First-principles data

AlZr3 [P6_3/mmc] | LDA (remark: doubtful: it includes the strain energy of another functional's geometry) | ΔH_f: -0.3 eV atom⁻¹
Pd2Si [Pnma] | PBE | average volume per atom: 15 A^3/atom [expt.: Pd2Si (P-62m): volume 13.94 Å³/atom (diffraction)]
tetragonal CsO2 [I4/mmm], at 1.5 GPa | PBE | DOS within ~0.2 eV of E_F: 2.160 states/eV per atom | average v_F: 0.919 10⁵ m/s | direction-averaged Drude plasma frequency: 1.794 eV | intraband plasma frequency ω_p (E ∥ ab): 1.372 eV | ħω_p,c: 2.426 eV | orientationally averaged ρλ figure of merit: 14.26 10⁻¹⁶ Ω m²
GePd2Si [Pmc2_1], ε_[001] = -2%, uniaxial | PBEsol | strain energy: 3.468 meV/atom | axial stress under uniaxial loading (tensile positive): -3.639 GPa